Calculated properties

Formula & Symmetry & observed & Functional & E$_g$ (QSGW with vertex corrections) [eV] & E$_g$^dir (QSGW + vertex) [eV] \\
\hline
Ba$_2$ScSbO$_6$ & Fm$\bar{3}$m & band gap = 4.2 eV (powder, diffuse reflectance) & QSGW with the vertex & 6.69 & 6.69 \\